{"formula": "monoclinic Pd7Au5", "sg": "#12", "xc": "EAM (force field)", "V/N [Å³/atom]": 15.7}
{"formula": "Cs2PdS2", "sg": "Immm", "xc": "r²SCAN+SOC", "V/N [Å³/atom]": 29.4}
{"formula": "hexagonal CaAuSb", "sg": "#186", "xc": "AM05", "V/N [Å³/atom]": 24.0, "experimental value": "CaAuSb (P63/mmc): volume 23.85 Å³/atom (diffraction)"}
{"formula": "YSc3Ni4", "sg": "R-3m", "xc": "r²SCAN", "V/N [Å³/atom]": 16.6}
{"formula": "orthorhombic Zn2SnGeN4", "sg": "#31", "xc": "r²SCAN", "V/N [Å³/atom]": 12.4}
{"formula": "LaRhGa", "sg": "P4/nmm", "xc": "r²SCAN", "V/N [Å³/atom]": 22.5}
{"formula": "tetragonal Ag4Zn5Al", "sg": "#123", "xc": "PET-OMat-S (machine-learned potential)", "V/N [Å³/atom]": 16.2}
{"formula": "cubic Hf4NiPd7Sn4", "sg": "#215", "xc": "HISS", "V/N [Å³/atom]": 17.2}
{"formula": "tetragonal Ru2PtNiAl4", "sg": "#99", "xc": "GGA-PBEsol", "V/N [Å³/atom]": 13.1}
{"formula": "Cu3NiTeSe3", "sg": "R3m", "xc": "MACE-MPA-0 (machine-learned potential)", "V/N [Å³/atom]": 22.5}
{"formula": "Ca4Ag4BiSb3", "sg": "Pm", "xc": "PBEsol0", "V/N [Å³/atom]": 24.5}
{"formula": "epsilon-Ti2N", "sg": "P42/mnm", "xc": "GFN1-xTB (tight binding)", "V/N [Å³/atom]": 12.3, "experimental value": "volume 12.37 Å³/atom (diffraction)"}